First-principles data

1. C39H31NO4S (space group P1, triclinic): r2SCAN + spin-orbit coupling valence spin splitting 0.00 meV, conduction spin splitting 0.00 meV
2. AuNi5Se8 (space group F-43m, cubic): DFT (r2SCAN) bulk modulus 85 GPa
3. CuPd3La2Ge4 (space group P-4m2, tetragonal): DFT (r2SCAN) resistivity times mean free path along worst axis 23.9 ×10⁻¹⁶ Ω m²
4. CuYPO (space group P4/nmm, tetragonal): DFT (r2SCAN) volume 15 Å³ per atom
5. Ba4SeSI2 (space group P2/m, monoclinic): hybrid DFT (HSE06) calculated band gap with spin-orbit coupling 0.00 eV
6. ReRaF6 (space group R-3m, rhombohedral): DFT (r2SCAN) mean spins with what they induce (Re) 3 μB
7. C4H2O3 (space group P212121, orthorhombic): r2SCAN+rVV10 nearest neighbours (C–H) 1.08 Å, nearest neighbours (C–O) 1.20 Å
8. hexagonal Ga2S3 (space group P61): DFT (r2SCAN) bulk modulus 38 GPa [measured: Ga2S3 (Cc): bulk modulus = 47 GPa (powder, high-pressure X-ray diffraction)]
9. BiRuY4 (space group C2/c, monoclinic): DFT (r2SCAN) bulk modulus 48 GPa
10. Tm2TbTl3Se6 (space group C2/m, monoclinic): r2SCAN+rVV10 shifted to the HSE06 gap (remark: 4f levels left out) calculated onset above band gap 1.30 eV, onset of direct absorption at 10 per μm 3.40 eV, direct absorption at 589 nm 0.00 per μm, efficiency of an ideal solar cell 0.5 μm thick by direct absorption 3.2 %
11. PaLiNSe (space group R-3m, rhombohedral): DFT (r2SCAN) sizes of spin moments (with spin-orbit coupling, Pa) 0.40 μB
12. BeLiH3 (space group P-1, triclinic): r2SCAN + spin-orbit coupling valence spin splitting 0.00 meV, valence spin splitting coefficient α 0.00 eV Å, conduction spin splitting 0.00 meV, conduction spin splitting coefficient α 0.00 eV Å
13. Ti5ZnSb3 (space group P63/mcm): DFT (r2SCAN) states at the Fermi level per eV per atom of its element (Ti 3d) 0.72, states at the Fermi level per eV per atom of its element (Zn 3d) 0.015, states at the Fermi level per eV per atom of its element (Sb 5s) 0.006, states at the Fermi level per eV per atom of its element (Sb 5p) 0.056
14. C2H8NO6P (space group P21/c): r2SCAN+rVV10 energy of formation -1.1 eV per atom
15. NiTaGe (space group Pnma, orthorhombic): DFT (r2SCAN) shear modulus 83.1 GPa, Young's modulus 221 GPa, Poisson ratio 0.33, density 12.4 g/cm³, hydrostatic bulk modulus 217 GPa, universal anisotropy index 0.57
16. LuGeO3Cl (space group C2/m): DFT (r2SCAN) electron density of states mass 0.50 m_e, effective density of conduction states at 300 K 8.9e+18 per cm³, distance to the next conduction band 0.78 eV, hole mass 2.7 m_e, hole density of states mass 4.6 m_e, effective density of valence states at 300 K 2.5e+20 per cm³